[WC] Au4In3Sn (space group #25), biaxially strained by +3% in the (010) plane (remark: doubtful: the k-mesh, or the interpolation on it, may be too coarse): N(E) within ~0.2 eV of E_F = 0.331 states/eV per atom
[DFT-LDA] GaN (space group #225), lattice parameters set to ScN values (remark: doubtful): N(E) within ~0.2 eV of E_F = 0.097 states/eV per atom
[DFT-LDA] NiO (space group #225), biaxially strained by -0.8% in the (110) plane (remark: not the ground state): N(E) within ~0.2 eV of E_F = 0.992 states/eV per atom, Fermi velocity averaged over the Fermi surface = 3.993 10⁵ m/s, maximum site-projected spin moment = 0.000 Bohr magnetons [measured: unstrained NiO (Fm-3m): ordered moment 1.77 μB (for Ni)]
[PW91] bcc V, at a pressure of 20 GPa: N(E) within ~0.2 eV of E_F = 1.620 states/eV per atom, Fermi velocity averaged over the Fermi surface = 4.325 10⁵ m/s, direction-averaged Drude plasma frequency = 8.938 eV, orientation-averaged ρλ product = 3.181 10⁻¹⁶ Ω m² [measured: V (Im-3m) at ambient pressure: plasma energy 5.16 eV (Drude fit by eye to infrared optical constants)]
[DFT-LDA] Sr2ZrNbO6 (space group #123): N(E) within ~0.2 eV of E_F = 0.209 states/eV per atom
[LAK] BeAl (space group #187), at a pressure of 8 GPa: N(E) within ~0.2 eV of E_F = 0.356 states/eV per atom, Fermi velocity averaged over the Fermi surface = 12.55 10⁵ m/s
[PW91] MgAu (space group Pm-3m), on the lattice of LiAu: N(E) within ~0.2 eV of E_F = 0.243 states/eV per atom
[AM05] α-Co: N(E) within ~0.2 eV of E_F = 0.851 states/eV per atom, Fermi velocity averaged over the Fermi surface = 3.480 10⁵ m/s, spin polarisation of the electronic states near the Fermi level = -61.77 %, maximum site-projected spin moment = 1.544 Bohr magnetons [measured: ordered moment 1.71 μB (powder, for Co)]
[LAK] Hf3Co3Ge2Si (space group #174): N(E) within ~0.2 eV of E_F = 0.346 states/eV per atom, spin polarisation of the electronic states near the Fermi level = -35.74 %, maximum site-projected spin moment = 1.342 Bohr magnetons
[DFT (PBE)] AgNi2Al (space group #156), biaxially strained by -3.6% in the (10-10) plane: N(E) within ~0.2 eV of E_F = 0.943 states/eV per atom, Fermi velocity averaged over the Fermi surface = 2.594 10⁵ m/s, spin polarisation of the electronic states near the Fermi level = -30.54 %, maximum site-projected spin moment = 0.263 Bohr magnetons, elastic strain energy = 24.91 meV/atom, direction-averaged in-plane stress σ_ip (positive for tension) = -8.259 GPa
[DFT (PBEsol)] AgAu2Bi (space group #216), lattice parameters set to AgAu2Sn values: N(E) within ~0.2 eV of E_F = 0.393 states/eV per atom, Fermi velocity averaged over the Fermi surface = 9.849 10⁵ m/s
[LAK] Co2Ir2GeSi3 (space group #6): N(E) within ~0.2 eV of E_F = 0.174 states/eV per atom
[DFT (PBE)] tr6-CaSi2: N(E) within ~0.2 eV of E_F = 0.171 states/eV per atom
[DFT (PBE)] SrMg3 (space group P63/mmc), +2.25% biaxial strain in the (0001) plane: N(E) within ~0.2 eV of E_F = 0.710 states/eV per atom, direction-averaged in-plane stress σ_ip (positive for tension) = 0.710 GPa
[DFT (PBEsol)] Sr2RuBiO6 (space group #123): N(E) within ~0.2 eV of E_F = 0.341 states/eV per atom, spin polarisation of the electronic states near the Fermi level = -56.42 %, maximum site-projected spin moment = 1.410 Bohr magnetons
[RPBE] HfP (space group #194), lattice parameters set to TiP values (remark: doubtful: the average over energy may be far from the value at the Fermi level itself, and can even change the other way): N(E) within ~0.2 eV of E_F = 0.218 states/eV per atom
[RPBE+D3] AuIn3 (space group C2/m): N(E) within ~0.2 eV of E_F = 0.405 states/eV per atom, Fermi velocity averaged over the Fermi surface = 9.672 10⁵ m/s
[WC] TiTe2, 2D sheet: N(E) within ~0.2 eV of E_F = 0.475 states/eV per atom
[DFT (PBE)] BiAlPAs (space group #25), lattice parameters set to InAlPAs values: N(E) within ~0.2 eV of E_F = 0.194 states/eV per atom, Fermi velocity averaged over the Fermi surface = 6.002 10⁵ m/s
[r2SCAN meta-GGA] HfAu2 (space group I4/mmm), at 2 GPa: N(E) within ~0.2 eV of E_F = 0.465 states/eV per atom, Fermi velocity averaged over the Fermi surface = 3.332 10⁵ m/s
[DFT (PBE)] NbW3AlN5 (space group #156): N(E) within ~0.2 eV of E_F = 0.400 states/eV per atom
[WC] HfNbCN (space group P3m1): N(E) within ~0.2 eV of E_F = 0.178 states/eV per atom, Fermi velocity averaged over the Fermi surface = 4.654 10⁵ m/s
[DFT (PBE)] TiMoN2 (space group #187), +1.6% (0001) biaxial strain, out-of-plane dimension fixed: N(E) within ~0.2 eV of E_F = 0.365 states/eV per atom, Fermi velocity averaged over the Fermi surface = 1.945 10⁵ m/s, elastic strain energy = 11.49 meV/atom, direction-averaged in-plane stress σ_ip (positive for tension) = 11.29 GPa
[DFT-LDA] ScBi2S4I (space group #123): N(E) within ~0.2 eV of E_F = 0.158 states/eV per atom